Calculated properties

crystal & symmetry & method & volume [Å³/atom] & lab value \\
\hline
BaZn2Sb2 & P-3m1 & DFT (PBEsol) & 28.0 & - \\
TeOSe & P21/m & r²SCAN+D3(BJ) & 20.6 & - \\
calcium tin oxide (Ca$_2$SnO$_4$) & Pbam, No. 55 & DFT (PBEsol) & 12.9 & volume = 13.02 Å³/atom (diffraction) \\
orthorhombic perovskite YScO$_3$ & - & hybrid DFT (HSE06) & 12.2 & - \\
Ta-Rh compound TaRh$_3$ & R$\bar{3}$m, No. 166 & PET-MAD-S 1.6 (machine-learned potential) & 14.5 & TaRh3 (Pm-3m): volume = 14.38 Å³/atom (diffraction) \\
Ca2 Ge1 Si1 Zn2 & P$\bar{6}$m2, No. 187 & PET-OMAD-S (machine-learned potential) & 20.6 & - \\
Ca3 Se1 Te2 & P$\bar{3}$m1, No. 164 & PET-MAD-S 1.6 (machine-learned potential) & 30.3 & - \\
hafnium tin sulfide (HfSnS$_2$) & R$\bar{3}$m, No. 166 & DFT (PBEsol) & 22.7 & - \\
InAlGaP2As & C2 & PET-OMAD-S (machine-learned potential) & 22.7 & - \\
B2 Cu2 S2 Se1 Te1 & C2, No. 5 & PET-OMat-S (machine-learned potential) & 16.7 & - \\
Au1 Ca1 Ga1 Mg1 Zn1 & C2, No. 5 & hybrid DFT (HSE06) & 21.1 & - \\
SrMg4 & I4/m & DFT (r2SCAN) & 28.0 & SrMg4 (P63/mmc): volume = 30.15 Å³/atom (diffraction) \\
Cd3SnSe4 & I-42m & hybrid DFT (HSE06) & 31.2 & - \\
Mg-Pt-Pd-Ga compound Mg$_3$PtPd$_2$Ga$_3$ & P$\bar{6}$2m, No. 189 & DFT (PBEsol) & 16.6 & - \\
Ca3Ag2Zn & P4/mmm & DFT (r2SCAN) & 24.9 & - \\
LiCaBi & Pnma & r²SCAN+D3(BJ)-ATM & 25.4 & - \\
Nb-Mo-Al compound NbMo$_2$Al$_{12}$ & Cm, No. 8 & DFT (PBEsol) & 16.1 & - \\
MgMnZn4Se6 & P-6 & DFT (r2SCAN) & 23.2 & - \\
LaIrSbO6 & P312 & DFT (r2SCAN) & 14.0 & - \\
In5 P1 S3 Sb2 & Pmm2, No. 25 & DFT (r2SCAN) & 31.4 & - \\
Ir4Mg3Si & Fmmm & DFT (PBEsol) & 13.9 & - \\
Sr-Pd-Zn compound Sr$_2$Pd$_2$Zn$_3$ & C2/m, No. 12 & DFT (r2SCAN) & 21.8 & - \\
Ti3Ru3Ni2Al2 & Amm2 & DFT (r2SCAN) & 13.5 & - \\
H1 Te2 V1 & R3m, No. 160 & PET-OMat-S+D3(BJ) (machine-learned potential) & 17.4 & - \\
Cu1 Se1 Te1 Ti6 & P$\bar{6}$, No. 174 & SG4 & 16.2 & - \\
Na4In3RhSe8 & R-3m & DFT (r2SCAN) & 23.2 & - \\
molybdenum tungsten nickel phosphide (MoW$_2$Ni$_3$P$_3$) & Amm2, No. 38 & hybrid DFT (HSE06) & 12.0 & - \\
calcium zirconium lead oxide (Ca$_2$ZrPbO$_6$) & R3, No. 146 & vdW-DF2 & 14.8 & - \\
molybdenum manganese arsenide (MoMnAs) & F$\bar{4}$3m, No. 216 & DFT (PBEsol) & 14.5 & - \\
Ge1 Hf1 O4 & I4$_1$/amd, No. 141 & hybrid DFT (HSE06) & 11.5 & Ge1 Hf1 O4 (I41/a): volume = 10.34 Å³/atom (diffraction) \\
Mg-Pd-Al compound Mg$_2$PdAl & P6$_3$/mmc, No. 194 & EAM (force field) & 20.1 & - \\
Mn-Zn-Ga compound Mn$_5$ZnGa$_4$ & P4/mmm, No. 123 & DFT (r2SCAN) & 13.5 & - \\